Calculated properties

[optB88-vdW] TaPt3 (P21/m, No. 11): E_f = -0.72 eV/atom
[BEEF-vdW] zinc-blende CdS (F-43m): E_f = -0.67 eV/atom; vs measured: formation enthalpy -148 kJ/mol (give or take 0.022, at 298 K, by oxide melt solution calorimetry)